Simulation summary

formula & space group & case & theory & computed band-gap energy [eV] & experiment \\
\hline
Mg1 O3 Zn2 & P$\bar{3}$m1 & - & PBEsol & 1.88 & Mg1 O3 Zn2 (alloy, P63mc): band gap = 3.99 eV (film, optical transmission) \\
AsI3 & R-3 & - & B3PW91 & 3.28 & band gap = 2.08 eV (293 K, indirect, optical absorption) \\
1T-SnS$_2$ & - & +0.8% isotropic strain within the (0001) plane & PBE+D3 & 1.09 & unstrained SnS2 (P-3m1): band gap = 2.17 eV \\
33R-SiC & - & - & HSE06 & 2.89 & band gap = 3.0 eV (33R, 4.2 K) \\
Ba1 Ca1 O6 Ti2 & P4/mmm & - & HSE06+D3(BJ) & 3.24 & - \\
RuCuAl & F-43m & +3% biaxial strain in the (111) plane & RPBE & 0.00 & - \\
AuTeI & P21/c & +3% biaxial strain in the (010) plane & PBE0@PBE & 2.05 & unstrained AuTeI (P21/c): optical gap = 0.9 eV (approximate value, spectral reflectance) \\
Ge1 O4 Ti1 & Pmn2$_1$ & - & r2SCAN & 2.07 & - \\
As1 In4 P2 Sb1 & Pm & uniaxial strain ε = +1.5% along [001] & LDA & 0.00 & - \\
ZrSi3O8 & Fmm2 & - & r2SCAN & 5.40 & - \\
O2 Pb1 Se1 Zr1 & P4/mmm & - & HSE03 & 1.35 & - \\
cubic perovskite YAlO$_3$ & - & pressure: 10 GPa & GW (G0W0@PBE) & 4.72 & - \\
Al1 C1 La3 & Pm$\bar{3}$m & +2.4% shear deformation between [110] and [001] & PBE & 0.00 & - \\
O5 Ta1 V1 & Pnma & -2.4% isotropic strain within the (001) plane & HSE06 & 3.51 & - \\
In1 N6 Sc4 Y1 & C2/m & - & r2SCAN & 1.19 & - \\
Ba2 O4 Sn1 & Pnma & pressure: 6 GPa & HSEsol & 4.47 & - \\